Calculated properties

BaMgC2O6 (space group R-3m), +0.75% biaxial strain in the (10-10) plane by HSE06@PBE -> calculated lowest direct band-gap energy E_dir 6.245 eV
MgBaTe2O7 (space group Ama2, no. 40), -1.5% [100] uniaxial strain by LDA -> calculated lowest direct band-gap energy E_dir 2.135 eV
zinc-blende ZnSe (space group F-43m) by HSE06@PBE -> calculated lowest direct band-gap energy E_dir 2.363 eV [experimental value: band gap 2.6 eV (0 K)]
PbHgSe2 (space group P3m1, no. 156) by GW (G0W0@PBE) -> calculated lowest direct band-gap energy E_dir 0.932 eV
SnCs2Br3I3 (space group Fmm2, no. 42), [001], [010] shear strain component = +1.5% by MS2 -> calculated lowest direct band-gap energy E_dir 0.735 eV [experimental value: unstrained SnCs2Br3I3 (cubic, Fm-3m): band gap 1.43 eV]
Na4Mg2SeS3 (space group Fmm2), +4.5% uniaxial strain along [010] by GW (G0W0@PBE) -> calculated lowest direct band-gap energy E_dir 4.140 eV
InBP2 (space group P-4m2), +3% biaxial strain in the (001) plane by PBE+D4 -> calculated lowest direct band-gap energy E_dir 0.447 eV
InScO3 (space group R3c), on the lattice of InGaO3 by PBEsol -> calculated lowest direct band-gap energy E_dir 3.341 eV
LiNbO3 (space group C2/m) by HSE06@PBE -> calculated lowest direct band-gap energy E_dir 5.638 eV [experimental value: LiNbO3 (R3c): smallest direct gap 3.8 eV (single crystal, optical absorption)]
TiSe2 (space group P42/nmc), on the lattice of ZrSe2 by r2SCAN (remark: doubtful: the gap is so narrow that the bands may be crossed or inverted) -> calculated lowest direct band-gap energy E_dir 0.218 eV [experimental value: TiSe2 (P-3c1): band gap 0.09 eV (film, 3 layers, 10 K, ARPES)]
B3 MgSe by r2SCAN+D3(BJ) -> calculated lowest direct band-gap energy E_dir 3.410 eV [experimental value: band gap 4.05 eV (zinc blende, 300 K)]
ZnCdSSe (space group P3m1, no. 156) by GW (G0W0@PBE) -> calculated lowest direct band-gap energy E_dir 1.266 eV [experimental value: Cd0.5Zn0.5S0.5Se0.5 (wurtzite, P63mc): band gap 2.45 eV (film, 300 K, optical transmission)]
TiZrBa2O6 (space group Pmm2, no. 25), +1% equibiaxial strain in (010) by PBE -> calculated lowest direct band-gap energy E_dir 2.769 eV
AlLuSc2O6 (space group R3, no. 146), using the Ga2LuAlO6 cell parameters by r2SCAN -> calculated lowest direct band-gap energy E_dir 5.241 eV
MgSrS2 (space group R-3m, no. 166), +2% [11-20] uniaxial strain by GW (G0W0@PBE) -> calculated lowest direct band-gap energy E_dir 4.232 eV
Bi2STe2 (space group R3m, no. 160) by GLLB-SC -> calculated lowest direct band-gap energy E_dir 1.195 eV [experimental value: Bi2STe2 (R-3m): band gap 0.22 eV (polycrystal, from the Seebeck coefficient against temperature)]
Cu2O (space group Pn-3m), +2.4% biaxial strain in the (001) plane by HSE03 -> calculated lowest direct band-gap energy E_dir 1.695 eV [experimental value: unstrained Cu2O (Pn-3m): band gap 2.1 eV (298 K)]
Ge3HfO8 (space group P2/m, no. 10) by SCAN -> calculated lowest direct band-gap energy E_dir 2.100 eV
ZnHgMgTe3 (space group P3m1, no. 156) by PBE0@PBE -> calculated lowest direct band-gap energy E_dir 1.732 eV
Ga2O3 (space group R-3), +1.2% uniaxial strain along [0001] by PBE0@PBE -> calculated lowest direct band-gap energy E_dir 5.323 eV [experimental value: unstrained Ga2O3 (β, C2/m): smallest direct gap 4.9 eV (ARPES)]
GaSc3As4 (space group P3m1, no. 156), using the In3GaAs4 cell parameters by HSE06 -> calculated lowest direct band-gap energy E_dir 1.586 eV
FeMgSrH6 (space group F-43m, no. 216) by HSE06 -> calculated lowest direct band-gap energy E_dir 3.973 eV
MgPb2Se2Te (space group P-3m1, no. 164) by vdW-DF-C09 -> calculated lowest direct band-gap energy E_dir 0.890 eV
AlGa3P4 (space group Cm, no. 8), +2% equibiaxial strain in (010) by PBEsol -> calculated lowest direct band-gap energy E_dir 1.506 eV